First-principles data

In experiments on Lu2SiO5 (C2/c), the optical gap is 6.6 eV (8 K). Calculations on X2-Lu2SiO5 in C2/c with HSE06 yield a calculated band gap of 6.25 eV.
With optB86b-vdW, we obtain for InS₃Si in R3̄ a volume of 21.8 Å³/atom.
Calculations on the (101̄1) facet of Cu₂GaHf in P6₃/mmc with PBEsol (remark: perhaps lowered by a distortion) yield a surface energy of 2.11 J/m2.
With Boltzmann equation in the hybrid HSE06, we obtain for LaMgO₆RuSr in Pc (remark: without scattering by spins) a ratio of the best direction's lattice thermal conductivity to the worst's at 300 K by the Boltzmann equation in HSE06 of 1.21, a lattice thermal conductivity in its worst direction at 300 K by the Boltzmann equation in HSE06 of 3.14 W/(m K) and a mean lattice thermal conductivity in HSE06 at 300 K of 3.44 W/(m K).
With r2SCAN, we obtain for BaMgZn2 in Pnma a volume of 26.9 Å³/atom.
With r2SCAN with the gap of HSE06, with independent particles, we obtain for InSe (indium monoselenide) in R3m a highest principal long-wave refractive index of 2.93 and an energy of the single oscillator that stands for its dispersion of 3.4 eV.
Calculations on N₆WZr₃ in Cmc2₁ with r2SCAN yield a bulk modulus of 188 GPa.
When FeO (wüstite, Fm-3m) is measured, the refractive index is 2.32 (at 589 nm). Calculations on FeO in C2/c (gap: own, wavelength: 633, thickness: 200) with r2SCAN+U yield a calculated height of the onset of absorption above the band gap of 1.23 eV, a calculated Kane energy of the transition across the least direct gap of 0.00 eV, a refractive index at 633 nm of 2.32 and a birefringence at 633 nm of 0.085.